{"compound": "ordered PbTe0.5S0.5", "space_group": "P4/mmm", "method": "GGA-PBE", "B0 [GPa]": 44}
{"compound": "CSi3", "space_group": "P3m1", "system": "(11-20) face, film thickness 6.8 Å", "method": "RPBE", "theoretical minimum direct band gap [eV]": 0.598}
{"compound": "NiAs-type CrTe", "space_group": "P63/mmc", "method": "PET-OMat-S (machine-learned potential)", "cell volume per atom [A^3/atom]": 23.3, "lab value": "volume 21.31 Å³/atom (diffraction)"}
{"compound": "CdIn2", "space_group": "C2/m", "method": "PET-OMAD-S (machine-learned potential)", "remark": "doubtful: it relaxed to a cell whose proportions differ from the given one's by over 8%", "G_VRH [GPa]": 3.46, "Hill Young's modulus EH [GPa]": 10.11, "elastic stiffness coefficient c11 [GPa]": 54.22, "elastic stiffness coefficient c12 [GPa]": 38.08, "elastic stiffness coefficient c13 [GPa]": 36.57, "elastic stiffness coefficient c33 [GPa]": 50.64}
{"compound": "Sr2ZrTiO6", "space_group": "P4/mmm", "method": "GGA-PBE", "cell volume per atom [A^3/atom]": 13.4}
{"compound": "Al3In5P2As2Sb4", "space_group": "Cm", "method": "PET-OMat-S+D3(BJ) (machine-learned potential)", "G_VRH [GPa]": 25.61, "Hill Young's modulus EH [GPa]": 66.34, "ω_max(Γ) of the simulation cell [cm⁻¹]": 352.8, "mixing enthalpy with respect to Pm In4PAsSb2 and Pm Al4PAsSb2 [meV atom⁻¹]": 21.96}
{"compound": "ordered W0.5Mo0.5Si2", "space_group": "P21/m", "system": "(010) face, film thickness 6.8 Å", "method": "GGA-PBE", "work function Φ [eV]": 4.12}
{"compound": "ordered MgCl1.5Br0.5", "space_group": "P-6m2", "method": "GGA-PBEsol", "remark": "without LO-TO splitting", "maximum zone-center phonon frequency (no LO-TO splitting) [cm⁻¹]": 344}
{"compound": "AlIn3P2O10", "space_group": "P1", "method": "SevenNet-l3i5+D3(BJ) (machine-learned potential)", "cell volume per atom [A^3/atom]": 12.6}
{"compound": "phenacite-type trigermanium tetranitride", "system": "(0001) face, film thickness 6.2 Å", "method": "GGA-PBE", "conduction band minimum below the vacuum level [eV]": 5.12}
{"compound": "ordered KCl0.5Br0.5", "space_group": "R-3m", "system": "(10-10) face, film thickness 7.6 Å", "method": "GGA-PBEsol", "remark": "doubtful: it includes the strain energy of another functional's geometry", "surface formation energy [J/m²]": 0.33}
{"compound": "In6Te3Se2S", "space_group": "Cm", "method": "r²SCAN", "remark": "doubtful: it includes the strain energy of another functional's geometry", "formation enthalpy [eV/atom]": -0.51}
{"compound": "CdZn2S2Se", "space_group": "I-4m2", "system": "(100) face, film thickness 9.9 Å", "method": "LDA", "conduction band minimum below the vacuum level [eV]": 4.27}
{"compound": "GeSi3C3Sn", "space_group": "P3m1", "system": "Ga_Ge defect, substitution level 1/4", "method": "SCAN", "average DOS within approximately ±0.4 eV of the Fermi level [states/eV per atom]": 0.125}
{"compound": "BiCuSeO", "space_group": "P4/nmm", "system": "(100) face, film thickness 5.8 Å", "method": "LDA", "remark": "doubtful: it includes the strain energy of another functional's geometry", "surface formation energy [J/m²]": 0.71}
{"compound": "copper monoiodide (CuI)", "space_group": "P3m1", "system": "sheet, thickness of 4 layers", "method": "PBE+D3", "valence band maximum below the vacuum level [eV]": 4.75, "lab value": "CuI (F-43m): ionisation energy 6 eV (photoemission threshold)"}
{"compound": "Pb3S2Se", "space_group": "C2/m", "system": "(100) face, film thickness 6.4 Å", "method": "GGA-PBEsol", "remark": "doubtful: it includes the strain energy of another functional's geometry", "surface formation energy [J/m²]": 0.66}
{"compound": "ordered Na0.75Li0.25I", "space_group": "Pm-3m", "method": "r²SCAN", "theoretical energy gap [eV]": 4.58}
{"compound": "RhAuPb4", "space_group": "I422", "method": "GGA-PBEsol", "average DOS within approximately ±0.2 eV of the Fermi level [states/eV per atom]": 0.514}
{"compound": "PtPdSi", "space_group": "I-4m2", "system": "Pd_Si (q = 0) defect, 24-atom simulation cell", "method": "GGA-PBEsol", "average displacement of first-nearest-neighbor atoms away from the defect site [Å]": 0.111, "largest displacement magnitude among host-lattice atoms [Å]": 0.113}
{"compound": "potassium lanthanum tetrafluoride (KLaF4)", "space_group": "Pmn21", "system": "Ca_K defect, substitution level 1/4", "method": "GGA-PBEsol", "unit cell dimension a [Å]": 3.829, "cell length b [Å]": 6.649, "lattice constant c [Å]": 7.370, "average bond length at the dopant site (5 nearest neighbors) [Å]": 2.263, "volume change per atom [%]": -2.672}
{"compound": "Ge3Si", "space_group": "P3m1", "system": "(11-20) surface, 4.0 Å film, hydrogen-capped", "method": "GGA-PBE", "theoretical minimum direct band gap [eV]": 2.934}
{"compound": "YSc2Al3N6", "space_group": "Cm", "method": "GGA-PBE", "formation enthalpy [eV/atom]": -1.30}
{"compound": "ordered In0.5Al0.5N", "space_group": "Cm", "system": "Si_N defect (next to 3 Al and 1 In), biaxially strained by +1% in the ordered crystal's own (10-10) plane, 1 out of 16", "method": "SevenNet-l3i5 (machine-learned potential)", "substitution energy E_sub [eV]": 3.74}
{"compound": "InGa2P2As", "space_group": "Cm", "system": "neutral In vacancy, 36-atom cell", "method": "r²SCAN", "theoretical maximum bandgap in the neighbourhood of the Fermi energy [eV]": 1.260, "theoretical energy separation between the highest filled and lowest empty states [eV]": 0.000}
{"compound": "Sb6SeTe8", "space_group": "P1", "system": "V_Sb (q = 0) defect (site 1 of 6), 30-atom simulation cell", "method": "HSE", "theoretical maximum bandgap in the neighbourhood of the Fermi energy [eV]": 0.663, "theoretical energy separation between the highest filled and lowest empty states [eV]": 0.000}
{"compound": "HfPt3S3Se5", "space_group": "Pm", "system": "sheet, layer number N = 1", "method": "PBE+D3(BJ)", "theoretical energy gap [eV]": 0.50}
{"compound": "C38-type manganese aluminum germanide", "system": "(001) face, film thickness 5.8 Å", "method": "GGA-PBE", "highest spin magnetic moment among all atomic sites [μB]": 2.161}
{"compound": "rocksalt muriate of potash", "method": "HSE", "theoretical energy gap [eV]": 6.66, "lab value": "band gap 8.7 eV"}
{"compound": "Zn3SSeTe", "space_group": "P3m1", "system": "Te_i (q = 0) defect, 36-atom simulation cell", "method": "HSE06@PBE", "theoretical maximum bandgap in the neighbourhood of the Fermi energy [eV]": 1.242, "theoretical energy separation between the highest filled and lowest empty states [eV]": 1.242}
{"compound": "CuPt-ordered In0.5Ga0.5P", "system": "(11-20) face, film thickness 8.0 Å", "method": "PET-MAD-S 1.6 (machine-learned potential)", "surface formation energy [J/m²]": 0.72}
{"compound": "SnSi3Ge4", "space_group": "P3m1", "system": "neutral F interstitial, 32-atom cell", "method": "GGA-PBEsol", "largest displacement magnitude among host-lattice atoms [Å]": 0.048}